First-principles data

According to AM05, hexagonal close-packed titanium (-0.5% axial strain in the [11-20] direction) (remark: without LO-TO splitting) has a maximum zone-center phonon frequency (no LO-TO splitting) of 193 cm^-1.
According to PBEsol, Ge5Si3 (space group Pm) ((001)-plane biaxial strain: +2.4%) (remark: without LO-TO splitting) has a maximum zone-center phonon frequency (no LO-TO splitting) of 385 cm^-1.
According to WC, B2 RuZr (space group Pm-3m) (remark: without LO-TO splitting) has a maximum zone-center phonon frequency (no LO-TO splitting) of 190 cm^-1.
According to HSE06, intermetallic TiPtRu2 (space group P4/mmm) (remark: without LO-TO splitting) has a maximum zone-center phonon frequency (no LO-TO splitting) of 213 cm^-1.
According to PBEsol, Zr2InN (zirconium indium nitride) (space group R-3m) (in the unit cell of Ti2InN) (remark: without LO-TO splitting) has a maximum zone-center phonon frequency (no LO-TO splitting) of 656 cm^-1.
At the MACE-MPA-0 (machine-learned potential) level, intermetallic LaAg4Zn (space group Cmmm) (remark: without LO-TO splitting) shows a maximum zone-center phonon frequency (no LO-TO splitting) of 175 cm^-1.
At the PET-MAD-S 1.6 (machine-learned potential) level, intermetallic YZrZnCd (space group I4/mmm) (remark: without LO-TO splitting) shows a maximum zone-center phonon frequency (no LO-TO splitting) of 179 cm^-1.
According to SevenNet-0 (machine-learned potential), intermetallic SrAu3Zn2 (space group P6/mmm) (remark: without LO-TO splitting) has a maximum zone-center phonon frequency (no LO-TO splitting) of 181 cm^-1.
At the PBEsol level, Y2In2AlN5 (yttrium indium aluminum nitride) (space group R-3m) (remark: without LO-TO splitting) shows a maximum zone-center phonon frequency (no LO-TO splitting) of 622 cm^-1.
According to PBEsol, Ti2Se3 (titanium selenide) (space group R-3c) (remark: without LO-TO splitting) has a maximum zone-center phonon frequency (no LO-TO splitting) of 310 cm^-1.
At the PET-OMAD-S (machine-learned potential) level, Sc2TiN3 (scandium titanium nitride) (space group Immm) (remark: without LO-TO splitting) shows a maximum zone-center phonon frequency (no LO-TO splitting) of 605 cm^-1.
According to r2SCAN, CuGdOSe (space group P4/nmm) (+0.75% axial strain in the [100] direction) (remark: without LO-TO splitting) has a maximum zone-center phonon frequency (no LO-TO splitting) of 500 cm^-1.
According to r2SCAN, AuGaS2 (gold gallium sulfide) (space group R-3m) (remark: without LO-TO splitting) has a maximum zone-center phonon frequency (no LO-TO splitting) of 441 cm^-1.
According to PET-OMat-S (machine-learned potential), KNaIn2Si2 (potassium sodium indium silicide) (space group P4mm) (remark: without LO-TO splitting) has a maximum zone-center phonon frequency (no LO-TO splitting) of 248 cm^-1.
According to PBEsol, Co2Al2Si (cobalt aluminum silicide) (space group P-3m1) (-1% axial strain in the [0001] direction) (remark: without LO-TO splitting) has a maximum zone-center phonon frequency (no LO-TO splitting) of 406 cm^-1.
At the MACE-MPA-0 (machine-learned potential) level, Mg3Zn2O5 (magnesium zinc oxide) (space group C2/m) ((010)-plane biaxial strain: -0.75%) (remark: without LO-TO splitting) shows a maximum zone-center phonon frequency (no LO-TO splitting) of 529 cm^-1.
At the r2SCAN level, intermetallic PtPdSn (space group C2/m) (remark: without LO-TO splitting) shows a maximum zone-center phonon frequency (no LO-TO splitting) of 169 cm^-1.
At the HSE06+D3 level, TiClI3 (space group P63mc) (at 3 GPa) (remark: without LO-TO splitting) shows a maximum zone-center phonon frequency (no LO-TO splitting) of 475 cm^-1.
At the r2SCAN level, magnesium oxide (space group R3m) (in the unit cell of ZnO) (remark: without LO-TO splitting) shows a maximum zone-center phonon frequency (no LO-TO splitting) of 677 cm^-1. Experimentally, unstrained MgO (rocksalt, Fm-3m) has a highest zone-centre phonon of 396 cm⁻¹ (single crystal, 300 K, infrared spectroscopic ellipsometry).
At the r2SCAN level, CrB-type yttrium monosilicide ((100)-plane biaxial strain: -1.5%) (remark: without LO-TO splitting) shows a maximum zone-center phonon frequency (no LO-TO splitting) of 359 cm^-1.
At the rev-vdW-DF2 level, Sr2CaGaN3 (space group P4/mmm) (remark: without LO-TO splitting) shows a maximum zone-center phonon frequency (no LO-TO splitting) of 781 cm^-1.
At the PET-MAD-S 1.6+D3(BJ) (machine-learned potential) level, AtI3 (space group Cmc2_1) (remark: without LO-TO splitting) shows a maximum zone-center phonon frequency (no LO-TO splitting) of 163 cm^-1.
According to r2SCAN, zinc-blende beryllium sulfide (-2% axial strain in the [001] direction) (remark: without LO-TO splitting) has a maximum zone-center phonon frequency (no LO-TO splitting) of 564 cm^-1.
According to r2SCAN, Ga2AlBP4 (space group R3m) (-2.25% biaxial strain in the (11-20) plane) (remark: without LO-TO splitting) has a maximum zone-center phonon frequency (no LO-TO splitting) of 755 cm^-1.
According to rVV10, titanium diselenide (space group P6_3mc) ((0001)-plane biaxial strain: -1.6%) (remark: without LO-TO splitting) has a maximum zone-center phonon frequency (no LO-TO splitting) of 301 cm^-1.
According to PET-OMAD-S (machine-learned potential), HgPb2S2Se (space group P-3m1) (remark: without LO-TO splitting) has a maximum zone-center phonon frequency (no LO-TO splitting) of 208 cm^-1.
According to r²SCAN+D3(BJ), PtSrTeO6 (space group P312) (ε_biax = -4.5% in the (0001) plane, all other strains zero) (remark: without LO-TO splitting) has a maximum zone-center phonon frequency (no LO-TO splitting) of 737 cm^-1.
At the PBEsol level, SnPb5S4Se2 (space group P-3m1) ((11-20)-plane biaxial strain: +1.2%) (remark: without LO-TO splitting) shows a maximum zone-center phonon frequency (no LO-TO splitting) of 223 cm^-1.
At the HSE12 level, intermetallic HfRh2Co (space group P4/mmm) (remark: without LO-TO splitting) shows a maximum zone-center phonon frequency (no LO-TO splitting) of 233 cm^-1.
At the PET-OMat-S (machine-learned potential) level, Pb3Sn2SeTe4 (space group R-3m) (remark: without LO-TO splitting) shows a maximum zone-center phonon frequency (no LO-TO splitting) of 137 cm^-1.
At the optB88-vdW level, Ca2SnTe3 (calcium tin telluride) (space group P-3m1) (remark: without LO-TO splitting) shows a maximum zone-center phonon frequency (no LO-TO splitting) of 217 cm^-1.
According to r²SCAN+D3(BJ), Pt5Se6Te4 (space group P3m1) (+0.75% axial strain in the [11-20] direction) (remark: without LO-TO splitting) has a maximum zone-center phonon frequency (no LO-TO splitting) of 208 cm^-1.